DFT results

Calculations on a neutral antimony antisite on the aluminum site (site 1 of 4) in ordered Ga0.2Al0.8As0.6Sb0.4 (space group Cm) (30-atom host supercell, chemical potentials taken from the elemental phases) with SevenNet-l3i5+D3(BJ) (machine-learned potential) yield a formation energy E_f of 1.76 eV.

Calculations on the (001) surface of GaAl2 (space group I4/mmm) (11.7 Å film) with PBE yield a WF of 4.26 eV.

Calculations on the (110) surface of L10 FePt (space group P4/mmm) (9.5 Å film) with PBEsol yield a specific surface energy of 2.53 J/m2.

Calculations on the full-Heusler CrCo2Al (110) surface (thickness t = 6.0 Å) with PBEsol (remark: doubtful) yield a N(E) within ~0.2 eV of E_F of 1.123 states/eV per atom, a spin polarization near E_F of 31.61 % and a max. atomic spin moment m_s of 1.990 μ_B.

Experiment gives undoped MgSiO3 (enstatite, Pbca) a band gap of 8.8 eV (300 K, normal-incidence specular reflectance). Calculations on a neutral vacant oxygen site (next to 1 Si) in magnesium metasilicate (MgSiO3) (space group C2/m) (calculated in a cell of 30 atoms) with PBE yield a theoretical widest band gap in the vicinity of the Fermi level of 3.217 eV and a theoretical gap between the highest occupied and lowest unoccupied levels of 3.217 eV.

Measurements on undoped SnS1.25Se0.75 (alloy, P-3m1) find an optical gap of 1.71 eV (300 K, piezoreflectance). Calculations on bismuth on the tin site (next to 3 S and 3 Se) in ordered SnS1.25Se0.75 (space group R3m) (1 of 8 replaced) with BLYP yield a theoretical widest band gap in the vicinity of the Fermi level of 0.409 eV and a theoretical gap between the highest occupied and lowest unoccupied levels of 0.000 eV.

With PBEsol, we obtain for carbon on the nitrogen site (site 7 of 8) in ordered Ta0.375Nb0.625N (space group P3m1) (4.17% C doping) (remark: doubtful) a N(E) within ~0.4 eV of E_F of 0.157 states/eV per atom.

Calculations on ordered Hf0.25Zr0.25Ti0.5O2 (space group P1) with LAK (remark: doubtful: it includes the strain energy of another functional's geometry) yield an excess enthalpy over a mechanical mixture of Pc ZrTiO4 and Pc HfTiO4 of 0.273 meV/atom.

With PBE, we obtain for the η-AuSn4 (001) surface (space group Ccce) (thickness t = 13.1 Å) an avg. NN distance r_NN of 2.838 angstrom, a film thickness t from the outermost nuclear positions of 12.14 angstrom and a smallest interatomic separation of 2.754 angstrom.

Calculations on NbMoSe4 (space group Cm) with PBE+D3(BJ) yield a lattice parameter along the a axis of 12.46 angstrom, a unit-cell parameter b of 3.355 angstrom, a c-axis lattice parameter of 5.816 angstrom, a calculated density of 6.977 g/cc, an avg. NN distance r_NN of 2.544 angstrom and a lattice parameter β (conventional cell) of 98.96 °.

With r²SCAN, we obtain for Ge substituting for P in hexagonal Na3P (space group P63/mmc) (1 in 6) a lattice parameter along the a axis of 4.957 angstrom, a c-axis lattice parameter of 8.896 angstrom, a ⟨d_NN⟩ (dopant site, 11-fold coordination) of 3.125 angstrom and a volume change per atom of 2.965 %.

With PBEsol, we obtain for a neutral vacant nitrogen site (site 8 of 8) in Al3V3N8 (space group Pm) (calculated in a cell of 28 atoms) an average nearest-neighbor outward relaxation at the defect site of -0.003 angstrom and a largest atomic shift in the host crystal of 0.067 angstrom.